* tetragonal Y₂ScAlO₆ [P4/mmm]: SevenNet-l3i5 (machine-learned potential) average volume per atom 11.7 Å^3/atom
* orthorhombic ordered Cd₀.₈Zn₀.₂Te [Imm2], -3% (001) biaxial strain: bond-order (force field) average volume per atom 31.7 Å^3/atom
* cubic Li₂InSn [Fm-3m], at p = 4 GPa: PBEsol average volume per atom 17.5 Å^3/atom
* monoclinic Ag₂Ta₈O₂₁ [C2/m]: r2SCAN average volume per atom 11.3 Å^3/atom
* KCu2NbSe4 [Ama2], -0.8% biaxial strain in the (001) plane: PBE average volume per atom 26.8 Å^3/atom; vs observed: unstrained KCu2NbSe4 (Ama2): volume = 25.42 Å³/atom (diffraction)
* orthorhombic TiPtNi₂Si₈ [Cmmm]: PET-OMat-S (machine-learned potential) average volume per atom 14.8 Å^3/atom
* monoclinic ordered Mg₀.₅Zn₀.₅O [C2/c]: PBE average volume per atom 9.9 Å^3/atom
* monoclinic GeSiN₂O [Cc], +0.5% (100) biaxial strain: PBE average volume per atom 13.3 Å^3/atom